Computed values

| formula | symmetry | system | theory | remark | top zone-centre optical mode [1/cm] | experiment |
|---|---|---|---|---|---|---|
| HfTe2 | P63mc | - | optB88-vdW | without LO-TO splitting | 176 | - |
| C54 TiGe2 | Fddd | +1% biaxial strain in the (100) plane | DFT (r2SCAN) | without LO-TO splitting | 297 | - |
| Rh3Ir | Pm-3m | - | hybrid DFT (HSE06) | without LO-TO splitting | 237 | - |
| Al7P4Sb3 | R3m | - | SevenNet-0 (machine-learned potential) | without LO-TO splitting | 420 | - |
| In5AlP4As2 | P3m1 | biaxial ε∥ = +1.6%, (0001) plane | DFT (r2SCAN) | without LO-TO splitting | 423 | - |
| Pb2CaBiBr2Cl | P4/mmm | - | HISS | without LO-TO splitting | 198 | - |
| Mg3MnSe2Te2 | R3m | - | DFT (PBEsol) | not the ground state; without LO-TO splitting | 309 | - |
| TaVMoRu | P4mm | - | DFT (PBEsol) | without LO-TO splitting | 308 | - |
| ZrSe3 | P21/m | +3% biaxial strain in the (001) plane | GFN1-xTB (tight binding) | without LO-TO splitting | 260 | unstrained ZrSe3 (monoclinic quasi-1D ZrSe3, P21/m): highest zone-centre phonon 300 cm⁻¹ (Raman scattering) |
| SrFeCoSi2 | I-4m2 | +2.25% (001) biaxial strain, out-of-plane dimension fixed | DFT (r2SCAN) | without LO-TO splitting | 397 | - |
| Li2TlPO4 | I-42m | - | MACE-MPA-0 (machine-learned potential) | without LO-TO splitting | 918 | - |
| NiCu3 | Pmmm | - | hybrid DFT (HSE06) | without LO-TO splitting | 257 | - |
| HfTi2GeO8 | Cmmm | - | DFT (PBEsol) | without LO-TO splitting | 805 | - |
| TlMnF6 | R-3 | - | PET-OMat-S (machine-learned potential) | without LO-TO splitting | 486 | - |
| Ag2SnSeTe2 | Cmc21 | - | PET-MAD-S 1.6 (machine-learned potential) | without LO-TO splitting | 191 | - |
| K3RbGe2As4 | Cm | +2% [100] uniaxial strain, lateral dimensions fixed | DFT (PBEsol) | without LO-TO splitting | 267 | - |